Computed values

Q: What does GGA-PBEsol give for HfFe5 (F-43m) (7.5 GPa)?
A: The average volume per atom is 12.0 Å³ per atom.

Q: What does PET-MAD-S 1.6 (machine-learned potential) give for LaPdSi (P63/mmc)?
A: The bulk elastic modulus is 82 GPa.

Task: estimate the rSCAN result for ordered SrAgSi0.5Ge0.5 (P4mm).
Answer: N(E) within ~0.2 eV of EF 0.544 states/eV per atom

Task: estimate the TASK result for SrAs2O6 (C2/m).
Answer: calculated smallest direct gap 4.079 eV

Experimentally, CaCl2 (hydrophilite, Pnnm) has a density of 2.15 g/cm³.
Q: What does r2SCAN+D3(BJ) give for calcium chloride (R-3m)?
A: The a is 4.114 angstrom, the crystal density is 2.257 g/cm^3 and the mean nearest-neighbour distance is 2.746 angstrom.

Task: estimate the HSE result for Nb2FePtSn2 (I-42d) (biaxial ε∥ = -3%, (100) plane) (remark: without LO-TO splitting).
Answer: highest Γ-point phonon frequency 296 cm^-1

Task: estimate the r²SCAN result for BaCdGa3 (I-4m2) (remark: without LO-TO splitting).
Answer: highest Γ-point phonon frequency 184 cm^-1

Q: What does SevenNet-l3i5 (machine-learned potential) give for Nb3Ru4Cu (I4/mmm) (biaxial ε∥ = -1.2%, (001) plane)?
A: The average volume per atom is 15.3 Å³ per atom.

Task: estimate the PET-OMat-S (machine-learned potential) result for Ca2NiPtN (P4/mmm).
Answer: bulk elastic modulus 85 GPa

Q: What does vdW-DF3-opt2 give for Co2HfSi2 (I4/mmm)?
A: The calculated bandgap energy is 0.00 eV.

Task: estimate the LAK result for BaCaZnBi2 (Cmc21) (remark: doubtful: it includes the strain energy of another functional's geometry).
Answer: E_form -0.73 eV per atom

Task: estimate the r2SCAN+SOC result for Ru2N (Pnnm).
Answer: E_form 0.41 eV per atom

Q: What does HSE06+D3 give for ordered Mg0.75Cd0.25At2 (I-42m)?
A: The crystal density is 5.750 g/cm^3, the mean nearest-neighbour distance is 2.838 angstrom, the a is 6.288 angstrom, the cell length c is 27.25 angstrom, the average distance from Mg to its 4 nearest neighbors is 2.833 angstrom and the average distance from Cd to its 4 nearest neighbors is 2.897 angstrom.

Task: estimate the PET-OMat-S (machine-learned potential) result for HfTaSi (Ima2).
Answer: VRH shear modulus G 103.1 GPa, Hill-averaged Young's modulus 257.3 GPa, Poisson's ratio from the Hill-averaged bulk and shear moduli 0.248, polycrystalline longitudinal sound velocity 4.983 km s⁻¹, transverse sound velocity vt of the polycrystalline aggregate 2.883 km s⁻¹ and θD from elastic constants 368.4 K

Q: What does MACE-MPA-0 (machine-learned potential) give for Gd3ScC (Pm-3m)?
A: The polycrystalline longitudinal sound velocity is 3.833 km s⁻¹, the transverse sound velocity vt of the polycrystalline aggregate is 2.211 km s⁻¹ and the θD from elastic constants is 248.6 K.

Q: What does rVV10 give for CdAu2F8 (C2/m)?
A: The calculated bandgap energy is 1.56 eV.

Q: What does AM05 give for Mg3Cu2Ag3 (P-62m) (at the lattice parameters of Mg3Pd2Ag3)?
A: The N(E) within ~0.2 eV of EF is 0.320 states/eV per atom.

In the lab, Te (P3121) at ambient pressure shows a volume of 34.00 Å³/atom (diffraction).
Task: estimate the r2SCANh result for tellurium (R-3) (1.5 GPa).
Answer: average volume per atom 34.1 Å³ per atom

Task: estimate the r2SCAN+SOC result for Pt6ZnSb (Fm-3m).
Answer: average volume per atom 15.6 Å³ per atom

Task: estimate the AM05 result for GaPSSe3 (P1).
Answer: transverse sound velocity vt of the polycrystalline aggregate 1.873 km s⁻¹ and θD from elastic constants 210.4 K

Task: estimate the r²SCAN result for AlB2AsPSb (Cm).
Answer: E_form -0.01 eV per atom

Task: estimate the GGA-PBEsol result for Ti3Pd5 (P4/mmm) (-1.6% biaxial strain in the (110) plane) (remark: without LO-TO splitting).
Answer: highest Γ-point phonon frequency 280 cm^-1

Task: estimate the HSE result for LiZn2ScO4 (I-42m).
Answer: elastic stiffness coefficient c13 95.36 GPa, elastic stiffness coefficient c33 146.0 GPa, elastic stiffness coefficient c44 57.47 GPa and Poisson's ratio from the Hill-averaged bulk and shear moduli 0.346

Task: estimate the DFT-LDA result for Mo4AlSiN2 (P-6m2).
Answer: N(E) within ~0.2 eV of EF 0.935 states/eV per atom

Task: estimate the SevenNet-l3i5+D3(BJ) (machine-learned potential) result for AgH2N (P-421m).
Answer: average volume per atom 9.0 Å³ per atom

As measured, AgTlSe (Pnma) has a volume of 25.11 Å³/atom (diffraction).
Q: What does GGA-PBEsol give for AgTlSe (Pnma)?
A: The average volume per atom is 23.4 Å³ per atom.

Q: What does optPBE-vdW give for platinum trifluoride (R-3c)?
A: The average volume per atom is 13.8 Å³ per atom.

Q: What does GGA-PBEsol give for Sr2HfO4 (Pbam) (-1.5% biaxial strain in the (001) plane)?
A: The strain energy Es is 5.140 meV atom⁻¹ and the mean in-plane stress σ∥ (positive = tensile) is -3.826 GPa.

Task: estimate the DFT-LDA result for K2SnBrI3 (Immm).
Answer: effective mass of electrons 0.10 m0

Task: estimate the HISS+SOC result for RbCsAg3AuP2 (Cm) (remark: doubtful: it includes the strain energy of another functional's geometry).
Answer: formation energy referenced to the I-4m2 phases of RbCsAu4P2 and RbCsAg4P2 -2.296 meV atom⁻¹

Task: estimate the GGA-PBEsol result for HfV3B8 (P6/mmm).
Answer: calculated bandgap energy 0.00 eV

Task: estimate the PET-OMat-S (machine-learned potential) result for NbVFe (Imma) (biaxial ε∥ = +2.4%, (010) plane).
Answer: strain energy Es 11.77 meV atom⁻¹ and mean in-plane stress σ∥ (positive = tensile) 5.349 GPa